{"formula": "InGaAsSb", "sg": "P2221", "case": "(110) surface, 13.0 Å film", "xc": "HSE12+SOC", "calculated direct gap Eg,dir [eV]": 1.219}
{"formula": "strontium tellurate (001) surface", "sg": "C2/c", "case": "4.1-Å-thick slab", "xc": "HSE06", "calculated band gap Eg [eV]": 3.25}
{"formula": "Y2FeC2", "sg": "C2/m", "case": "(001) surface, 11.3 Å film", "xc": "HSE12s", "calculated band gap Eg [eV]": 0.00}
{"formula": "Ga7P2As3Sb2", "sg": "P1", "xc": "r²SCAN", "calculated maximum bandgap in the neighbourhood of the Fermi energy [eV]": 0.552, "calculated E_gap (HOMO-LUMO) [eV]": 0.552}
{"formula": "In4CuPd", "sg": "I422", "xc": "r²SCAN+SOC", "remark": "doubtful: it includes the strain energy of another functional's geometry", "formation enthalpy [eV per atom]": -0.24}
{"formula": "IrLaCa2", "sg": "Pnma", "xc": "r²SCAN", "atomic volume [Å³ per atom]": 30.8}
{"formula": "AlAg3La", "sg": "I4mm", "xc": "PBEsol", "formation enthalpy [eV per atom]": -0.24}
{"formula": "Mo5V3", "sg": "P4/mmm", "xc": "PBEsol", "formation enthalpy [eV per atom]": -0.13}
{"formula": "barium orthovanadate", "sg": "R-3m", "xc": "r²SCAN", "atomic volume [Å³ per atom]": 15.9, "observed": "volume = 15.70 Å³/atom (diffraction)"}
{"formula": "β-lithium hexafluorovanadate(III)", "case": "neutral missing Li atom (site 5 of 5), supercell size: 60 atoms", "xc": "PBEsol", "net spin magnetic moment per cell [μ_B]": 11, "largest local magnetic moment (spin contribution) [μ_B]": 1.526}
{"formula": "NaMg2InSe4", "sg": "I-42m", "case": "Pb substituting for In, 1 in 5", "xc": "WC", "net spin magnetic moment per cell [μ_B]": 0.991, "largest local magnetic moment (spin contribution) [μ_B]": 0.176}
{"formula": "TlRbS2O8", "sg": "R32", "case": "vanadium substitutional on S, 1/8 substitution", "xc": "r²SCAN", "lattice parameter along the a axis [Å]": 4.968, "c-axis lattice parameter [Å]": 25.55, "doped-site bond distance d_avg, averaged over the 4 nearest neighbours [Å]": 1.706, "volume change per atom [%]": 1.190}
{"formula": "Sc3BC3 (110) surface", "sg": "P4/mmm", "case": "4.7-Å-thick slab", "xc": "HSE06", "calculated band gap Eg [eV]": 0.52}
{"formula": "Sn3Ge3N8", "sg": "Imm2", "xc": "r²SCAN", "effective mass of electrons [m0]": 0.14}
{"formula": "chalcopyrite silver aluminium telluride", "case": "Hf substitutional on Al, 1/10 substitution", "xc": "HSE06", "lattice parameter along the a axis [Å]": 6.385, "c-axis lattice parameter [Å]": 12.24, "doped-site bond distance d_avg, averaged over the 4 nearest neighbours [Å]": 2.777, "volume change per atom [%]": 1.180}
{"formula": "CdMgSSe (010) surface", "sg": "Pm", "case": "14.6-Å-thick slab", "xc": "HSE06", "mean nearest-neighbour distance [Å]": 2.480, "slab thickness between the outermost nuclei [Å]": 12.90, "shortest interatomic distance d_min [Å]": 2.369}
{"formula": "VTiC (110) surface", "sg": "I-42d", "case": "9.7-Å-thick slab", "xc": "WC", "remark": "doubtful: the cells may be in different spin or electronic states, so their differences needn't come from the stated change", "work function [eV]": 2.42}
{"formula": "Zn2Pt2Ba", "sg": "I4/mmm", "case": "neutral Pt self-interstitial, 25 atoms per supercell, pure elements as reference", "xc": "r²SCAN", "formation enthalpy [eV]": 1.10}
{"formula": "Rb5Cl4I", "sg": "C2/m", "xc": "PET-OMat-S (machine-learned potential)", "frequency of the lowest Γ-point optical mode (negative values denote imaginary frequencies) [cm^-1]": 36.05}
{"formula": "TaLaBa2O6", "sg": "R-3", "case": "Sr substitutional on Ta, 1/4 substitution", "xc": "PBEsol", "net spin magnetic moment per cell [μ_B]": 3, "largest local magnetic moment (spin contribution) [μ_B]": 0.353}
{"formula": "Mn2SrSb2", "sg": "P-3m1", "case": "Sn substitutional on Sb, 1/12 substitution", "xc": "TM", "remark": "doubtful", "net spin magnetic moment per cell [μ_B]": 0.190, "largest local magnetic moment (spin contribution) [μ_B]": 4.042}
{"formula": "AlFeMn2", "sg": "F-43m", "xc": "PBEsol", "remark": "doubtful: a reported test of magnetic order or of stability may not show what is said of it", "largest local magnetic moment (spin contribution) [μ_B]": 2.290}
{"formula": "half-Heusler BiPtYb", "case": "Al substitutional on Pt, 1/16 substitution", "xc": "HSE06", "remark": "doubtful: it includes the strain energy of another functional's geometry", "substitutional energy [eV]": 1.04}
{"formula": "Hf4InN3", "sg": "P63/mmc", "case": "neutral H interstitial, 48-atom cell", "xc": "r²SCAN", "maximum change in position of a host atom [Å]": 0.142}